HfGeO4 in Cmmm
functional: PBE
formation energy: -2.45 eV/atom

TiRuPtAl in P4mm
functional: PBEsol
near-Fermi-level density of states (DOS, window half-width ≈ 0.2 eV): 0.517 states/eV per atom
⟨vF⟩: 3.354 10⁵ m/s
directionally averaged bare plasma frequency: 3.731 eV
Drude ħω_p (ab-plane component): 4.479 eV
orientationally averaged ρλ figure of merit: 16.03 10⁻¹⁶ Ω m²
basal-plane resistivity scaling figure of merit (ρ0λ): 11.37 10⁻¹⁶ Ω m²

ZrCl4 in P2/c, +2.4% (010) biaxial strain
functional: PET-MAD-S 1.6+D3(BJ) (machine-learned potential)
atomic volume: 28.3 A^3/atom
expt.: unstrained ZrCl4 (P2/c): volume 27.82 Å³/atom (diffraction)

CsCaClI2 in P4/mmm
functional: MACE-MPA-0 (machine-learned potential)
second-order elastic constant C44: 7.07 GPa

Ag4TeO5 in P-1, +1% biaxial strain in the (010) plane
functional: PBEsol
strain energy: 0.489 meV/atom
average in-plane stress (σxx + σyy)/2 (tensile > 0): 0.756 GPa

Mn3NiN in Pm-3m
functional: revPBE
magnetization M: 1.48 Bohr magnetons per atom

Lu3Fe6Ni2Ga in P6_3/mmc
functional: PBE
formation energy: -0.23 eV/atom

L12 Ni3Pd in Pm-3m, spins ferromagnetic
functional: PBE
cell length a: 3.644 Å
D_calc: 9.691 g/cm^3
mean NN distance: 2.577 Å

CeSn3 in Pm-3m
functional: r2SCAN
near-Fermi-level density of states (DOS, window half-width ≈ 0.2 eV): 1.277 states/eV per atom
GH: 34.43 GPa
VRH Young's modulus: 88.33 GPa
second-order elastic constant C11: 102.2 GPa
second-order elastic constant C12: 50.59 GPa
second-order elastic constant C44: 41.73 GPa
expt.: Young's modulus 69 GPa (nanoindentation), C11 81 GPa

Sr2Hg4CdIn in R-3m, uniaxially strained by +0.8% along [1-100]
functional: PET-MAD-S 1.6 (machine-learned potential)
atomic volume: 26.4 A^3/atom

chalcopyrite CuBS2
functional: PBE
atomic volume: 14.3 A^3/atom

RbTe2Se6 in R-3m, at p = 3 GPa
functional: rev-vdW-DF2
near-Fermi-level density of states (DOS, window half-width ≈ 0.4 eV): 0.562 states/eV per atom

Sb4Se3Te3, two-dimensional (2D) nanosheet, uniaxially strained by +2.25% along a shortest lattice vector, transverse dimensions unchanged
functional: PBE
electron affinity χ: 4.83 eV

Cu2S in Pn-3m, -3% biaxial strain in the (001) plane
functional: r2SCAN
strain energy: 1.075 meV/atom
average in-plane stress (σxx + σyy)/2 (tensile > 0): -0.079 GPa

HfZrO4 in P-4m2, +1.6% (001) biaxial strain
functional: GW (G0W0 from LDA)
calculated smallest valence-to-conduction band gap at the same k-point: 5.874 eV

Sc3AlN4 in C2/m
functional: MACE-MPA-0 (machine-learned potential)
bulk modulus K: 220 GPa

LuF3 in P-3m1, at p = 12 GPa
functional: PBE+D3
atomic volume: 12.7 A^3/atom

W3Mn3Pt2 in P-6m2
functional: PBEsol
formation energy: -0.05 eV/atom

Mg4ZrSnO8 in P2/m
functional: rev-vdW-DF2
remark: doubtful
hole effective mass (harmonic mean over directions): 1.425 m₀

FeCoPtNi in Pmmm, +2% (001) biaxial strain
functional: PBEsol
near-Fermi-level density of states (DOS, window half-width ≈ 0.2 eV): 0.803 states/eV per atom
⟨vF⟩: 3.419 10⁵ m/s
spin polarization near the Fermi level: -56.48 %
max. atomic spin moment ms: 2.939 Bohr magnetons

TiMoSe4 in P-6m2
functional: PET-OMat-S (machine-learned potential)
remark: doubtful: it includes the strain energy of another functional's geometry
formation energy: -0.80 eV/atom

Ca3ZnF8 in Cmmm
functional: PBEsol
electron effective mass: 0.59 m₀

TaNbO5 in P2/m, uniaxially strained by -0.75% along [010]
functional: PBEsol
cell length a: 5.647 Å
lattice parameter b: 3.532 Å
cell parameter along the c axis: 12.00 Å
D_calc: 4.911 g/cm^3
mean NN distance: 1.856 Å
shortest O–X distance (X in the first shell): 1.805 Å

V2C in P-3m1
functional: PET-OMAD-S (machine-learned potential)
bulk modulus K: 218 GPa

TiTaSi4 in F222, uniaxially strained by +3% along [100]
functional: r2SCAN
cell length a: 4.931 Å
lattice parameter b: 8.290 Å
cell parameter along the c axis: 8.529 Å
D_calc: 6.500 g/cm^3
mean NN distance: 2.541 Å
shortest Ta–X distance (X in the first shell): 2.588 Å

Ni2GeSi in Pmm2
functional: PBEsol
atomic volume: 12.1 A^3/atom

MgGeCS in Pmm2
functional: PBEsol
atomic volume: 16.7 A^3/atom

Cd2HgS3 in Imm2, -2.25% (001) biaxial strain
functional: PBE
remark: without LO-TO splitting
maximum zone-center phonon frequency (no LO-TO splitting): 287 1/cm

CaCN2 in R-3m, under +4.5% shear between [0001] and [1-100]
functional: GW (G0W0 from PBE)
calculated smallest valence-to-conduction band gap at the same k-point: 6.123 eV

KLaTi2O6 in Fm-3m
functional: AM05
atomic volume: 11.8 A^3/atom

RuNiCu2 in R3m
functional: MACE-MPA-0 (machine-learned potential)
lowest optical-branch frequency at the BZ center (negative for an imaginary mode): 84.77 1/cm

h-ScN in P6_3/mmc
functional: PET-OMAD-S (machine-learned potential)
bulk modulus K: 163 GPa
expt.: ScN (Fm-3m): bulk modulus 221 GPa (powder, synchrotron XRD in a diamond anvil cell to 53.9 GPa)